formula, space group, system, theory, remark, result, experimental value
AlCu, P-6m2, "(11-20) surface, 8.3 Å film", r2SCAN, -, density of states N(E) averaged over approximately E_F ± 0.2 eV 0.344 states/eV per atom, -
triclinic ordered Cd0.6Zn0.4S0.6Te0.1Se0.3, P1, -, PBEsol, -, mass density 5.131 g/cm^3; ⟨d_NN⟩ 2.438 Å; unit-cell parameter a 7.018 Å; unit-cell parameter b 8.168 Å; c 9.235 Å; average distance from Se to its 4 nearest neighbors 2.591 Å, -
monoclinic ordered Ga0.4Al0.6As, Cm, "(11-20) slab, film thickness 6.0 Å", PBEsol, -, IP 5.23 eV, -
monoclinic ordered BiBr1.5I1.5, Cm, -, PBE0@PBE, -, calculated smallest valence-to-conduction band gap at the same k-point 3.634 eV, -
trigonal Ga2AlP2As, P3m1, "(11-20) slab, film thickness 7.8 Å", RPBE, -, IP 5.20 eV, -
Ga5P4As, R3m, -, MACE-MPA-0 (machine-learned potential), without LO-TO splitting, maximum zone-center phonon frequency (no LO-TO splitting) 360 1/cm, -
BiI3-type vanadium tribromide, -, "2D slab, 2-layer stack", HSE06, -, IP 7.28 eV, -
monoclinic ordered In2.5Al0.5NSb2, Pm, -, PET-OMAD-S (machine-learned potential), -, formation energy from the elements 0.10 eV atom⁻¹, -
cubic Nb6SnPb, Pm-3, "Zn replacing Sn, 1 in every 4 substituted", PBEsol, "doubtful: the average over energy may be far from the value at the Fermi level itself, and can even change the other way", density of states N(E) averaged over approximately E_F ± 0.4 eV 1.096 states/eV per atom, -
Pb4SnSe5, I4/mmm, -, PET-MAD-S 1.6 (machine-learned potential), -, arithmetic mean of the Voigt and Reuss shear moduli 22.77 GPa; Hill-averaged Young's modulus 58.93 GPa; elastic tensor component C11 77.21 GPa; elastic tensor component C12 51.00 GPa; elastic tensor component C13 15.21 GPa; elastic tensor component C33 112.6 GPa, -
WSTe, -, sheet, PBE0@PBE, doubtful, IP 6.28 eV, -
trigonal MoWCSi, P31m, -, SevenNet-0 (machine-learned potential), -, bulk modulus B 245 GPa, -
alpha-ScHO2, Pnma, "neutral vacancy on the H sublattice, 32 atoms/cell", LDA, -, calculated largest E_g near the Fermi energy 4.139 eV; calculated E_gap (HOMO-LUMO) 0.151 eV, -
monoclinic ordered HfS0.5Se1.5, C2/m, "2D slab, 3-layer stack", PBE+D3(BJ), -, IP 5.56 eV, -
K3P, P63/mmc, -, HSE06, -, calculated smallest valence-to-conduction band gap at the same k-point 0.859 eV, -
tetragonal AgSrN, P42/mmc, "C replacing N, 1 in every 8 substituted", HSE06, "doubtful: the k-mesh, or the interpolation on it, may be too coarse", net μ_spin per cell 1 μ_B; highest spin moment of any atom 0.338 μ_B, -
orthorhombic MgInAlO4, Imma, "neutral O interstitial, 28 atoms/cell", r2SCAN, -, maximum host-atom displacement Δr_max 0.821 Å, -
HfZrO4, P21/m, "(010) surface, 7.2 Å film", PBE, -, electron affinity 2.34 eV, -
trigonal BaCd2Sb2, P-3m1, "(11-20) slab, film thickness 9.7 Å", PBE, -, IP 3.79 eV, -
orthorhombic ordered Ge1.5Si1.5N4, Imm2, -, PBEsol, -, calculated largest E_g near the Fermi energy 2.100 eV; calculated E_gap (HOMO-LUMO) 2.100 eV, -
In4Se2TeS, -, sheet, PBE, doubtful: the cell and its end members may not have kept one structure, enthalpy of mixing from the two-dimensional end members In2SeS and In2SeTe of the same structure type -2.655 meV atom⁻¹, -
MnPtSe2S2, -, sheet, WC, -, highest spin moment of any atom 2.975 μ_B, -
monoclinic FeVSi2, P21, "(100) slab, film thickness 9.1 Å", LDA, doubtful, vacuum work function 4.00 eV, -
cubic Li2AgSn, Fm-3m, "neutral vacancy on the Ag sublattice, 32-atom supercell, referenced to the pure elements", PET-OMat-S (machine-learned potential), -, formation energy E_f 0.64 eV, -
tetragonal BaNiS2, P4/nmm, "(100) slab, film thickness 4.3 Å", rSCAN, doubtful, density of states N(E) averaged over approximately E_F ± 0.2 eV 0.803 states/eV per atom, -
tetragonal YC2, I4/mmm, -, PET-OMat-S (machine-learned potential), -, formation energy from the elements -0.29 eV atom⁻¹, formation enthalpy = -91 kJ/mol (Knudsen effusion mass spectrometry at 2270-2550 K)
trigonal Pb3C2Ge, P3m1, "(11-20) slab, film thickness 3.9 Å", r2SCAN, -, ⟨d_NN⟩ 2.135 Å; separation of the film's two opposite outermost atomic planes 4.050 Å; smallest interatomic separation 1.809 Å, -
SnSSe, P63mc, "sheet, 4 layers", HSE06@PBE, doubtful, IP 6.83 eV, -
rhombohedral Sc2Se2Te, R-3m, "2D slab, 1 layer thick", r2SCAN, -, calculated smallest valence-to-conduction band gap at the same k-point 1.735 eV, -
tetragonal Ti2Rh, I4/mcm, "Ag replacing Rh, dopant: Ag, 25%", TPSS, -, density of states N(E) averaged over approximately E_F ± 0.4 eV 1.543 states/eV per atom, -
rhombohedral ordered Ga0.5Al1.5O3, R3, -, HSE06@PBE, -, calculated energy gap 6.66 eV, "Ga0.5Al1.5O3 (alloy, R-3c): band gap = 7.88 eV (film, XPS energy-loss onset)"
tetragonal CuIn2PS2, I-4m2, "(100) slab, film thickness 4.0 Å", HSE06, -, calculated energy gap 1.89 eV, -